Simulation summary

r2SCANh predicts that BaCu₂O₂ (I4₁/amd, tetragonal) has a magnetic moment per atom of 0.0 μB/atom.
r2SCAN+rVV10 predicts that VSbF₈ (P2₁, monoclinic) has a magnetic moment per atom of 0.0 μB/atom.
r2SCAN+U predicts that alpha-Fe₂O₃ has a cell volume per atom of 10 Å3/atom. In the lab, it shows a volume of 10.04 Å³/atom (diffraction).
r2SCAN meta-GGA gives KBa₂SrCrTiRu₂O₁₂ (Cmme, orthorhombic) (elements: Cr and Ti) an energy cost of the most favourable interchange of one chromium atom and one titanium atom of 0.25 eV.
r2SCAN+rVV10 gives AuWSe₃ (P2₁/m, monoclinic) a ΔE_f of -0.4 eV atom⁻¹.
r2SCAN meta-GGA predicts that Sr₂YSnN₃ (P4₂/mcm, tetragonal) has a ρ_calc of 5.14 g cm⁻³, an E_hull (compound itself excluded from the hull) of 131 meV per atom, a cohesive energy per atom of 4.56 eV atom⁻¹ and a DOS at E_F of 0.14 per eV per atom.
r2SCAN meta-GGA predicts that CoPdS₂ (Pmmm, orthorhombic) has a ΔE_f of -0.4 eV atom⁻¹.
r2SCAN meta-GGA predicts that CoRhS3 (R-3) has a magnetic moment per atom of 0.0 μB/atom.
r2SCAN meta-GGA gives Cu₃GeO₅ (P2/c, monoclinic) a cell volume per atom of 11 Å3/atom.
r2SCAN+U gives NiCr₂ZrO₆ (Pc, monoclinic) a cell volume per atom of 10 Å3/atom.
r2SCAN+U predicts that SrY₂NiO₅ (P2₁/c, monoclinic) has a cell volume per atom of 13 Å3/atom.
r2SCAN+rVV10 predicts that HoCCl₆ (P-31m, trigonal) has a ΔE_f of -1.5 eV atom⁻¹.
r2SCAN meta-GGA predicts that cuspidine-type Nd₄Al₂O₉ has a ρ_calc of 5.68 g cm⁻³ and an E_hull (compound itself excluded from the hull) of 23 meV per atom.
HSE06 hybrid DFT gives ReBO₄ (I4₁/amd, tetragonal) a computed band gap E_g of 1.1 eV.
r2SCAN meta-GGA predicts that Mg₈CuAs₆(11-21) surface (P31m, trigonal) has an E_surf of 0.6 J m-2.
r2SCAN meta-GGA predicts that GdTe₂ (P4/nmm, tetragonal) (remark: the magnetic order is undecided) has a largest local moment of 7.05 Bohr magnetons, a μ_0M of 0.00 T, an unsigned degree of spin polarisation at E_F of 0.00 % and an energy of the lowest non-ferromagnetic order relative to the ferromagnetic state of -3 meV per magnetic atom.
r2SCAN+rVV10 predicts that Bi2As (C2/m) has a cell volume per atom of 31 Å3/atom.
DFT (PBEsol) predicts that TiTa2Fe4IrSn3 (I-4m2) has a ρ_calc of 11.61 g cm⁻³ and a DOS at E_F of 0.37 per eV per atom.
DFT (PBEsol) gives MgVMo₃N₆ (P-6c2, hexagonal) a ρ_calc of 6.85 g cm⁻³, an E_hull (compound itself excluded from the hull) of 36 meV per atom and a DOS at E_F of 0.45 per eV per atom.
the RPA on formation and cohesion (on r2SCAN's orbitals) gives TiNi₆Si (P4/mmm, tetragonal) (remark: from hcp Ti) a ΔE_f^RPA of -0.39 eV atom⁻¹.
r2SCAN meta-GGA gives Mg₁₉P₂N₁₀Te (P6₃/mmc, hexagonal) a cell volume per atom of 14 Å3/atom.
r2SCAN meta-GGA gives NaRu₂O₄F₂ (P4₂/mnm, tetragonal) a largest local moment of 0.91 Bohr magnetons, a μ_0M of 0.00 T, an unsigned degree of spin polarisation at E_F of 0.00 % and an energy of the lowest non-ferromagnetic order relative to the ferromagnetic state of -92.1 meV per magnetic atom.
r2SCAN+U gives Co₂Fe₆VO₈(PO₄)₃ (Pm, monoclinic) a ρ_calc of 4.19 g cm⁻³ and an E_hull (compound itself excluded from the hull) of 14 meV per atom.
r2SCAN meta-GGA predicts that ordered Sc₀.₅In₀.₅N (Pna2₁, orthorhombic) has a cell volume per atom of 15 Å3/atom.